First-principles data

Crystal, Space group, System, Theory, Remark, Result, lab value
N dangling bond (backed by three Ga) near the interface of Si₃N₄ on the polar faces of GaN, -, "0.9 Å into the GaN from interface 2, the N face, (000-1), of GaN against Si3N4, total charge 0, reaction: N• + H2 → N-H + H", r2SCAN+rVV10, "one path at one site in one model; the released atom ends up bonded, not free; the start is hardly a minimum; not checked against measurements", forward barrier 0.01 eV; reaction energy (final less initial state) -1.07 eV, -
Rh₅Ca₂B₄, Fmmm, lattice parameters a < b < c, r²SCAN, -, lattice constant a 5.470 Å; lattice constant b 9.774 Å; lattice constant c 11.199 Å, "a = 5.46, b = 9.727, c = 11.22 Å (diffraction, on the paper's own axes)"
precomplex for the vapor-phase conversion of HfCl₄ and SiH(OSiH₃)₃ into Hf(Si(OSiH₃)₃)Cl₃ and HCl, -, singlet; second reactant: a molecular model of a hydride; surface modeled: silica, r2SCAN-D4//ωB97X-D3(BJ), not checked against measurements, enthalpy at 298 K relative to the separated reactants -60.3 kJ/mol, -
InGaZnO4, P2/m, "Li on Zn's site next to a vacancy of O, Ga and Zn ordered in rows, charge 0, spin 1/2, on the O site with 3 In and 1 Zn at a mean 2.12 Å, about Cs symmetry, nucleus: O with 1 Ga at 1.98 Å and 3 In at 2.19 to 2.23 Å, 2.19 Å from the atom with the most spin, mean of 2 alike", r2SCAN on HSE06 geometries, this charge is never the stable one; in a test radical the isotropic part was over 25% off the all-electron value, isotropic ¹⁷O hyperfine coupling a -75.4 MHz; axial ¹⁷O hyperfine coupling b (A∥ = a + 2b) -9.43 MHz, -
the reaction Ru(C2H5)Cp(CO)2* + O* → Ru(CH3CH)Cp(CO)2* + OH* on Ru(10-15), -, -, harmonic transition-state theory on rev-vdW-DF2, this method missed its lab check on barriers, "log10 of the forward rate constant in s⁻¹ (200 °C, per site at unit coverages) -13.0; log10 of the forward rate constant in s⁻¹ (300 °C, per site at unit coverages) -8.4; log10 of the forward rate constant in s⁻¹ (400 °C, per site at unit coverages) -5.1; log10 of the backward rate constant in s⁻¹ (300 °C, per site at unit coverages) -12.6", -
single Ir atom on freestanding 1T-TiS₂ monolayer with one S vacancy in the top S layer, -, -, r2SCAN+rVV10, this method missed its lab check, "binding energy (at its deepest site, against the free atom, positive if bound) 5.96 eV; energy relative to the free atom (at the transition state for passing through) -4.21 eV; energy relative to bulk Ir (at its deepest site) 1.62 eV; energy relative to bulk Ir (at the transition state for passing through) 3.37 eV; energy relative to an adatom on the pristine sheet (at its deepest site) -0.59 eV; energy relative to an adatom on the pristine sheet (at the transition state for passing through) 1.16 eV", -
isolated neutral In–Re diatomic system, -, "lowest state found, E(AB) − E(A) − E(B)", scalar-relativistic LDA, "not checked against measurements; lacks spin-orbit coupling, which matters here", interaction energy (1.8 Å apart) 7.462 eV; interaction energy (2 Å apart) 1.523 eV; interaction energy (2.2 Å apart) -0.841 eV; interaction energy (2.4 Å apart) -1.764 eV, -
P21/c monoclinic phase of Hf₀.₅Zr₀.₅O₂ with Lu dopants on 12.5% of cation sites and Ta co-dopants on 12.5%, -, "zero stress, one Hf₁₂Zr₁₂Lu₄Ta₄O₆₄ special quasirandom structure (SQS)", GGA-PBEsol, not checked against measurements, computed band gap (counting any defect levels) 3.34 eV, -
Si2N2O, Cmc21, "P on Si's site, charge -1", r²SCAN, -, Bader charge of Si (one atom 3.4 Å from the defect's centre) 3.11 e; Bader charge of O (one atom 3.4 Å from the defect's centre) -1.64 e; Bader charge of N (one atom 3.5 Å from the defect's centre) -2.31 e; Bader charge of Si (one atom 3.6 Å from the defect's centre) 3.11 e; Bader charge of O (one atom 3.9 Å from the defect's centre) -1.64 e; Bader charge of O (one atom 4.0 Å from the defect's centre) -1.64 e, -
gaseous NiCl2(NH3)⁺, -, "doublet, cation of: amminedichloronickel", ωB97X-D3(BJ), a ground state's spin is unsure, Hirshfeld charge on the Ni atom 0.51 e; Hirshfeld charge on each Cl atom 0.03 e; Hirshfeld charge on the ammine ligand 0.42 e; Hirshfeld spin population on the Ni atom 1.63; Hirshfeld spin population on each Cl atom -0.34; Hirshfeld spin population on the ammine ligand 0.06, -
added lanthanum atom in amorphous silicon oxycarbide with 9% C and no H, -, "charge state +3, E_F at midgap, averaged over the lowest-energy site of each cell", r2SCAN+rVV10 on r2SCAN geometries, not checked against measurements; the glass is a bond-switching model, solution energy (against bulk La) -0.52 eV; solution energy (against a free La atom) -4.74 eV, -
CoSi₂ (cobalt disilicide), Fm3̄m, "freestanding 1.04-nm-diameter nanowire oriented along the [100] direction, periodic Co₁₂Si₂₄ cell of 36 atoms, current parallel to the wire, at 300 K", PBEsol on rescaled r2SCAN geometries, not checked against measurements, ballistic conductance 4.77 G₀; ballistic conductance per cross-sectional area 0.436 ×10¹⁵ S/m²; ratio to the bulk's ballistic conductance per area 0.542; ratio to the bulk's conductivity (at the same constant relaxation time) 0.188; share of the ballistic conductance in the majority spin channel 46 %, -
"dehydrated a-SiO₂ surface carrying free OH groups (1.4 per nm²) alongside strained, exposed Si atoms", -, "C atom (bonded to H, 2 C and Hf; one of 8 alike) of intact adsorbed Hf(MeCp)2Me(OMe), θ = 0.69 nm⁻²", r2SCAN+rVV10, "one small patch, and a learned potential made the glass; the surface is metastable, as it has a lower form", bond length C-H 1.08 Å; shortest bond length C-C 1.41 Å; longest bond length C-C 1.42 Å; bond length C-Hf 2.49 Å; height above the adsorbate-free surface's top heavy atom 0.5 Å, -
an O vacancy holding two H in amorphous In-Ga-Zn oxide (In:Ga:Zn = 2:1:1), -, "mean over sites, Fermi level at the conduction band minimum, against ½O2 and ½H2", HSE, a learned potential made the glass; not checked against measurements, formation energy (charge +2) 2.67 eV; formation energy (charge 0) 3.96 eV, -
"hydroxylated monoclinic ZrO2(-111), with 4.5 bridging OH per nm²", -, "band of the rock of CH3 bonded to Si (mixed with the antisymmetric Si-C stretch of CH3 bonded to Si; the 3rd highest in wavenumber of 3 such; 2 modes per cell) at the reacting site after the step O-H* + SiMe3(NMe2) → O-SiMe3* + HNMe2, 1.3 nm² cell", r2SCAN+rVV10, not checked against measurements; the product may have lower forms, "infrared intensity (per cell, field normal to the surface) 0.1 km/mol", -
the reactant complex of the gas-phase abstraction MoF6 + H → MoF5 + HF, -, doublet, ωB97X-D3(BJ), -, entropy at 298 K and 1 bar relative to the separated reactants -37.4 J/(mol K); total Hirshfeld charge on the first reactant's atoms 0.00 e; net spin population on the first reactant's atoms 0.01, -
amorphous SiOCN with 11% H (modelled as Si40O40N18C10H14), -, "one He atom, at one cell's bottleneck, in a ring of 9 Si, 1 C, 3 N and 5 O atoms, centred 2.14 Å from the nearest atom of the undisturbed glass, closest contact He to H 2.19 Å", rev-vdW-DF2 on r2SCAN+rVV10 geometries, not checked against measurements; the glass is a bond-switching model, "barrier to permeation (highest point of the easiest path through the glass, relative to the free gas) 0.33 eV; barrier to diffusion (highest point of the easiest path through the glass, relative to the lowest site) 0.39 eV", -
O/W(110) at a coverage of 4.7 atoms/nm², -, "recoil ejection of O from the surface, 0.85 nm² slab at 0 K, O launched along the outward normal from 0.01 Å below the top atom, 3 bonds to substrate W", r²SCAN, this method missed its lab check on differences between elements' cohesive energies, frozen-atom removal energy (to take neutral O far away with every atom frozen) 7.44 eV, -
tetragonal (P42/nmc) HfO2 with Si on 6.25% of the cation sites, -, "clamped to the polar phase's (001) plane at -3% biaxial strain, in its own lowest orientation, one quasi-random Hf30Si2O64 cell", LDA, "not checked against measurements; the tetragonal cell is distorted, and is tetragonal only on average", shortest edge of the pseudocubic cell 4.800 Å; middle edge of the pseudocubic cell 5.051 Å; longest edge of the pseudocubic cell 5.202 Å, -
a C dangling bond (backed by three Si) near the interface of SiO2 on the polar faces of 4H-SiC, -, "0.8 Å into the 4H-SiC from interface 2, the C face, (000-1), of 4H-SiC against SiO2, total charge +1, reaction: C-H → bare C + H in a nearby bond", r2SCAN + harmonic transition-state theory, one path at one site in one model; only H's modes are counted; no tunnelling; the same calculation in HSE06 missed its lab check, "kinetic isotope effect on the reverse rate, hydrogen over deuterium (at 125 °C) 3.0; kinetic isotope effect on the reverse rate, hydrogen over deuterium (at 400 °C) 2.0", -
parallel bilayer of WSi2N4 midway between AbBcBbA BcCaCcB and AbBcBbA CaAbAaC stacking, -, "anion positions in capital letters, lowest atomic plane first", rev-vdW-DF2, not checked against measurements; sensitive to the choice of valence shells, energy relative to AbBcBbA BcCaCcB stacking 11.60 meV per unit cell; interlayer spacing between the facing atomic planes 3.082 Å, -
aqueous equilibrium [CoF3(H2O)2]⁻ ⇌ [CoF3(OH)]²⁻ + H2O + H⁺, -, -, ωB97M-V/SMD//B3LYP-D4 with no outer waters and a literature proton hydration energy, this method missed its lab check; the method's mean absolute error on like measurements is 4.1 log units, pKa at 25 °C 10.5; standard Gibbs energy of reaction at 25 °C 59.9 kJ/mol, -
Σ53 (720)[001] symmetric tilt grain boundary in fcc Rh, -, -, r²SCAN, this method missed its lab check, grain boundary energy 1.679 J/m²; excess volume per area 0.35 Å, -
a free-standing (112) film of 6 cation layers cut from anatase (I41/amd) TiO2, -, with 3 H2O taken up on each face per 29 Å² cell, HSE06 on r2SCAN+rVV10 geometries, not checked against measurements; some molecules are loosely bound and turn easily; sensitive to the arrangement of H, "magnitude of the difference between its faces' vacuum levels 0.02 eV; change in ionisation energy from the bare film (from the bulk band edge, mean of both faces) -1.12 eV", -